r²SCAN predicts that orthorhombic IrMoO5 (Pmma) has an a-axis lattice constant of 6.908 angstrom, a b of 3.759 angstrom, a c of 6.208 angstrom, a calculated density of 7.584 g/cc, a mean nearest-neighbor separation of 1.904 angstrom and a min. O–1NN distance of 1.880 angstrom.
PBE+D3(BJ) gives PbSiN2 (P3m1) (+0.5% biaxial strain in the (0001) plane) an a-axis lattice constant of 3.134 angstrom, a c of 7.115 angstrom, a calculated density of 7.224 g/cc, a mean nearest-neighbor separation of 1.889 angstrom, a min. Pb–1NN distance of 2.247 angstrom and a maximum first-shell Pb–neighbour separation r_max of 2.247 angstrom.
PBE gives trigonal NbWCN (P3m1) (biaxially strained by +0.75% in the (0001) plane) an a-axis lattice constant of 2.964 angstrom, a c of 5.747 angstrom, a calculated density of 11.50 g/cc, a mean nearest-neighbor separation of 2.210 angstrom, a min. Nb–1NN distance of 2.276 angstrom and a maximum first-shell Nb–neighbour separation r_max of 2.280 angstrom.
PBE predicts that Cd4S3Se (Cm) (at 4 GPa) has an a-axis lattice constant of 15.33 angstrom, a b of 4.152 angstrom, a c of 7.186 angstrom, a calculated density of 5.135 g/cc, a mean nearest-neighbor separation of 2.527 angstrom and a min. Se–1NN distance of 2.598 angstrom.
PBE+D3(BJ) gives rhombohedral bismuth(III) telluride (Bi2Te3) (R-3m) (biaxially strained by -1.2% in the (0001) plane) an a-axis lattice constant of 4.335 angstrom, a c of 30.66 angstrom, a calculated density of 7.994 g/cc, a mean nearest-neighbor separation of 3.094 angstrom, a min. Te–1NN distance of 3.059 angstrom and a maximum first-shell Te–neighbour separation r_max of 3.232 angstrom. When unstrained Bi2Te3 (R-3m) is measured, the density is 7.73 g/cm³ (298 K). When unstrained Bi2Te3 (rhombohedral, R-3m) is measured, a = 4.384, c = 30.45 Å (X-ray powder diffraction).
PBE predicts that rhombohedral IrNi3Si8 (R-3m) has an a-axis lattice constant of 3.909 angstrom, a c of 38.12 angstrom, a calculated density of 5.856 g/cc, a mean nearest-neighbor separation of 2.365 angstrom, a min. Ir–1NN distance of 2.432 angstrom and a maximum first-shell Ir–neighbour separation r_max of 2.472 angstrom.
rVV10 gives trigonal ordered MoSe0.5Te1.5 (P3m1) an a-axis lattice constant of 3.537 angstrom, a c of 27.89 angstrom, a calculated density of 7.185 g/cc and a mean nearest-neighbor separation of 2.704 angstrom.
PBE gives orthorhombic SRO (SrRuO3) (Imma) an a-axis lattice constant of 5.567 angstrom, a b of 7.876 angstrom, a c of 5.661 angstrom, a calculated density of 6.333 g/cc and a mean nearest-neighbor separation of 2.100 angstrom. In experiments on SrRuO3 (orthorhombic perovskite, Pnma), the density is 6518 kg/m³, or 6.518 g/cm³.
PBE gives hexagonal TiMo2C3 (P-6m2) an a-axis lattice constant of 2.944 angstrom, a c of 16.77 angstrom, a calculated density of 7.277 g/cc, a mean nearest-neighbor separation of 2.178 angstrom, a min. Mo–1NN distance of 2.155 angstrom and a maximum first-shell Mo–neighbour separation r_max of 2.223 angstrom.
PBE+D3(BJ) predicts that NbS2 (P-3m1) (+3% biaxial strain in the (0001) plane) has an a-axis lattice constant of 3.416 angstrom, a c of 5.654 angstrom, a calculated density of 4.563 g/cc, a mean nearest-neighbor separation of 2.485 angstrom, a min. Nb–1NN distance of 2.485 angstrom and a maximum first-shell Nb–neighbour separation r_max of 2.485 angstrom. When NbS2 (P-3m1) is measured, a = 3.42, c = 5.938 Å (film, 293 K, synchrotron powder XRD). When unstrained NbS2 (rhombohedral, R3m) is measured, the density is 4.4 g/cm³ (298 K).
r²SCAN gives tetragonal BST50 (BaSrTi2O6) (I4mm) (biaxially strained by +1.2% in the (001) plane) an a-axis lattice constant of 5.655 angstrom, a c of 7.884 angstrom, a calculated density of 5.488 g/cc, a mean nearest-neighbor separation of 2.115 angstrom, a min. O–1NN distance of 1.898 angstrom and a maximum first-shell O–neighbour separation r_max of 2.044 angstrom.
rev-vdW-DF2 predicts that trigonal PbReSe4 (P3m1) (under 0.5 GPa) has an a-axis lattice constant of 3.705 angstrom, a c of 11.81 angstrom, a calculated density of 8.386 g/cc, a mean nearest-neighbor separation of 2.690 angstrom and an average of the 6 shortest interatomic distances from the Pb site of 2.816 angstrom.
PBEsol gives cubic SrHfO3 (Pm-3m) an a-axis lattice constant of 4.096 angstrom, a calculated density of 7.591 g/cc and a mean nearest-neighbor separation of 2.218 angstrom. As measured, it has a = 4.08 Å (E2_1 (perovskite type)). As measured, SrHfO3 (perovskite) has a density of 7.74 g/cm³ (from unit-cell volume).
PBEsol gives monoclinic FeCoPtNi (Pm) (-1.5% axial strain in the [100] direction) an a-axis lattice constant of 6.890 angstrom, a b of 2.627 angstrom, a c of 8.607 angstrom, a calculated density of 12.86 g/cc, a mean nearest-neighbor separation of 2.475 angstrom and a min. Co–1NN distance of 2.445 angstrom.
PBEsol predicts that trigonal Hf2N2S (P-3m1) has an a-axis lattice constant of 3.553 angstrom, a c of 6.344 angstrom, a calculated density of 9.983 g/cc and a mean nearest-neighbor separation of 2.235 angstrom.
PBE predicts that HT-clinoenstatite magnesium metasilicate (biaxially strained by +0.5% in the (010) plane) has an a-axis lattice constant of 9.560 angstrom, a b of 8.908 angstrom, a c of 5.082 angstrom, a calculated density of 3.163 g/cc, a mean nearest-neighbor separation of 1.717 angstrom and a min. O–1NN distance of 1.606 angstrom. In experiments on unstrained MgSiO3 (orthopyroxene, Pbca), the density is 3.198 g/cm³.
PBEsol gives orthorhombic ordered Ga0.125Al0.875N (Pmm2) (+1% axial strain in the [001] direction) an a-axis lattice constant of 3.096 angstrom, a b of 6.191 angstrom, a c of 8.867 angstrom, a calculated density of 3.621 g/cc, a mean nearest-neighbor separation of 1.898 angstrom and a min. Ga–1NN distance of 1.939 angstrom.
PBEsol predicts that Ca3Sn2Te7 (I4/mmm) (at 2 GPa) has an a-axis lattice constant of 5.483 angstrom, a c of 25.24 angstrom, a calculated density of 5.475 g/cc, a mean nearest-neighbor separation of 2.899 angstrom and a mean first-shell distance ⟨R⟩ for the Ca site of 3.426 angstrom.
PBE predicts that monoclinic YScN2 (C2/m) has an a-axis lattice constant of 11.06 angstrom, a b of 3.339 angstrom, a c of 5.800 angstrom, a calculated density of 5.097 g/cc and a mean nearest-neighbor separation of 2.304 angstrom.
PBE+U gives orthorhombic Li4Cr2O5 (Fddd) an a-axis lattice constant of 5.755 angstrom, a b of 8.521 angstrom and a c of 18.16 angstrom.
PBE predicts that alpha-zirconium monosilicide (Pnma) (biaxially strained by +1.5% in the (010) plane) has an a-axis lattice constant of 7.123 angstrom, a b of 3.760 angstrom, a c of 5.402 angstrom, a calculated density of 5.477 g/cc, a mean nearest-neighbor separation of 2.614 angstrom and a min. Si–1NN distance of 2.477 angstrom. Experimentally, ZrSi (Pnma) has a = 6.993, b = 3.784, c = 5.3 Å (powder, Debye-Scherrer XRD, on the paper's own axes). Experimentally, unstrained ZrSi (B27 orthorhombic, Pnma) has a density of 5.56 g/cm³.
r2SCAN+rVV10 gives hexagonal aluminum nitride (AlN) (P6_3/mmc) (under 1.5 GPa) an a-axis lattice constant of 3.097 angstrom, a c of 6.962 angstrom, a calculated density of 2.354 g/cc, a mean nearest-neighbor separation of 1.788 angstrom and an average of the 3 shortest interatomic distances from the Al site of 1.788 angstrom. As measured, AlN (graphite-like (g-AlN), P63/mmc) has a = 3.08 Å (film, few-monolayer epitaxial layer on nitrided Si(111)). As measured, AlN (point group 6mm, P63mc) at ambient pressure has a density of 3.26 g/cm³.
PBE+D3(BJ) predicts that TiTaSnTe6 (P3m1) (at 4 GPa) has an a-axis lattice constant of 3.672 angstrom, a c of 19.18 angstrom, a calculated density of 8.254 g/cc, a mean nearest-neighbor separation of 2.812 angstrom and an average of the 3 shortest interatomic distances from the Te site of 2.813 angstrom.
r2SCAN+rVV10 gives rhombohedral Ge2C3 (R3m) an a-axis lattice constant of 2.873 angstrom, a c of 46.78 angstrom, a calculated density of 5.402 g/cc, a mean nearest-neighbor separation of 1.773 angstrom, a min. Ge–1NN distance of 1.859 angstrom and a maximum first-shell Ge–neighbour separation r_max of 2.502 angstrom.